crystal, space group, case, functional, remark, result, observed
NbScSr2O6, Pmm2, -, rSCAN, -, atomic volume 13 Å3/atom, -
Ni2PtAl9, P4/mmm, -, GGA-PBE, -, atomic volume 15 Å3/atom, -
NiAs-type BaO, P63/mmc, -, rigid-ion Morse (force field), -, atomic volume 21 Å3/atom, -
PbS, Fm-3m, using the PbSe cell parameters, GW (G₀W₀@LDA), -, calculated energy band gap 1.2 eV, unstrained PbS (Fm-3m): band gap = 0.41 eV (direct)
CoPd, C2/m, -1% biaxial strain in the (100) plane, GGA-PBE, -, D(E) averaged from about 0.2 eV below to about 0.2 eV above EF 1.141 states/eV per atom; average band velocity magnitude at EF 2.700 10⁵ m/s; spin polarization ratio near the Fermi energy -77.74 %; highest spin moment of any atom 1.954 μ_B; energy difference ΔE with respect to the unstrained lattice 2.834 meV per atom; mean in-plane stress σ∥ (positive = tensile) -3.610 GPa, "unstrained CoPd (phase not stated): ordered moment = 1.97 μB (for Co, neutron diffraction)"
PdCo3Si4, R3, -, SevenNet-l3i5 (machine-learned potential), -, shear modulus (VRH average) 50.82 GPa; E_VRH 141.4 GPa; elastic constant C11 295.4 GPa; elastic constant C12 175.6 GPa; elastic constant C13 180.0 GPa; elastic constant C33 284.6 GPa, -
InScN2, Cm, -, GGA-PBE, -, electron band mass 0.49 mₑ, -
VN, P63/mmc, -, PET-OMat-S (machine-learned potential), without LO-TO splitting, maximum zone-center phonon frequency (no LO-TO splitting) 641 cm⁻¹, -
GaInTe2, -, 2D sheet, GGA-PBEsol, -, mean 2D Young's modulus 49.05 N/m, -
RuTi, P4/nmm, -, PET-OMat-S (machine-learned potential), -, lowest zone-centre optic mode frequency (negative when imaginary) 74.87 cm⁻¹, -
AlScO3, R3, -, GGA-PBEsol, -, atomic volume 10 Å3/atom, "AlScO3 (Pnma): volume = 9.30 Å³/atom (283 K, diffraction)"
AlGa2BP4, Pm, "biaxial ε∥ = -4.5%, (001) plane", GFN1-xTB (tight binding), -, atomic volume 18 Å3/atom, -
ilmenite-type MnGeO3, R-3, uniaxially strained by -1.2% along [0001], revTPSS, -, highest spin moment of any atom 4.389 μ_B, "unstrained MnGeO3 (R-3): ordered moment = 4.6 μB (for Mn, 4.2 K, time-of-flight neutron powder diffraction)"
CuPt-ordered GaInSb2, -, "biaxial ε∥ = -2%, (0001) plane", GGA-PBEsol, -, relative change in the (0001) interplanar spacing 1.133 %, -
Al2PbTe4, I422, -, SCAN, -, lowest zone-centre optic mode frequency (negative when imaginary) -56.82 cm⁻¹, -
t-Te, -, -, r2SCAN+D3(BJ), without LO-TO splitting, maximum zone-center phonon frequency (no LO-TO splitting) 139 cm⁻¹, "highest zone-centre phonon = 142 cm⁻¹ (crystalline tellurium, Raman scattering)"